Simulation summary

LaTa3O9 (C2/m, no. 12), under uniaxial strain of +0.8% in the [001] direction by SevenNet-0 (machine-learned potential) -> average volume per atom 14.4 Å^3/atom [expt.: unstrained LaTa3O9 (Pnma): volume 12.11 Å³/atom (diffraction)]
Li4NbO4 (I4/m, no. 87), pressurized to 12 GPa by PET-OMAD-S (machine-learned potential) -> average volume per atom 9.4 Å^3/atom
Nb3RuCN2 (I4mm, no. 107) by GGA-PBEsol -> average volume per atom 11.6 Å^3/atom
AgAl3 (P-6m2, no. 187) by LDA -> average volume per atom 15.9 Å^3/atom